| compound | space group | system | lab value | method | result |
|---|---|---|---|---|---|
| L10 CoPd | - | - | Co0.5Pd0.5 (alloy, Fm-3m): ordered moment 1.97 μB (for Co, magnetic diffuse neutron scattering) | r²SCAN | near-Fermi-level density of states (DOS, window half-width ≈ 0.2 eV) 0.805 states/eV per atom; avg. Fermi velocity v_F 4.086 10⁵ m/s; degree of spin polarisation around E_F -68.69 %; highest spin magnetic moment among all atomic sites 2.207 μB |
| TiMoIr3Co3 | P-4m2 | - | - | GGA-PBEsol | near-Fermi-level density of states (DOS, window half-width ≈ 0.2 eV) 0.680 states/eV per atom |
| TaHfCN | R3m | - | - | GGA-PBEsol | near-Fermi-level density of states (DOS, window half-width ≈ 0.2 eV) 0.290 states/eV per atom; avg. Fermi velocity v_F 7.884 10⁵ m/s; Drude plasma energy ħω_p averaged over directions 7.035 eV; bare in-plane plasma frequency ω_p,ab 7.633 eV; Drude plasma frequency for light polarized along c 5.655 eV; mean ρ_0 × λ over crystal directions 8.830 10⁻¹⁶ Ω m² |
| MgPb3 | Pm-3m | keeping the MgIn3 lattice | - | GGA-PBEsol | near-Fermi-level density of states (DOS, window half-width ≈ 0.2 eV) 0.344 states/eV per atom |